DFT results

At the HSE06@PBE level, WMoO6 [P4/n] (+2.4% biaxial strain in the (001) plane) shows a theoretical E$_{g}$^dir of 1.805 eV.
At the r2SCAN level, As$_{2}$MgNa$_{2}$Zn [#115] shows a theoretical E$_{g}$^dir of 1.077 eV.
At the r2SCAN level, AlCu$_{2}$InO$_{4}$ [#164] (+3.6% [1$\bar{1}$00] uniaxial strain, lateral dimensions fixed) shows a theoretical E$_{g}$^dir of 1.730 eV.
In the lab, Ga2AlN3 (alloy, P63mc) shows a band gap of 4.09 eV (film, photoluminescence peak). According to HSE06@PBE, Ga2AlN3 [P63mc] has a theoretical E$_{g}$^dir of 3.593 eV.
At the PBEsol level, GeMgSSe [#160] shows a theoretical E$_{g}$^dir of 1.072 eV.
Measurements on unstrained BaHfN2 (P4/nmm) find a smallest direct gap of 2.18 eV (298 K, diffuse reflectance). According to PBEsol, BaHfN2 [R3m] (+2.4% biaxial strain in the (0001) plane) has a theoretical E$_{g}$^dir of 2.181 eV.
In experiments on unstrained Al2Se3 (defect wurtzite, P63mc), the band gap is 3.1 eV (300 K). According to r2SCAN, Al$_{2}$Se$_{3}$ [#146] (under biaxial strain of +2.25% in the (0001) plane) has a theoretical E$_{g}$^dir of 1.468 eV.
At the HSE06 level, FHfN [#216] shows a theoretical E$_{g}$^dir of 5.581 eV.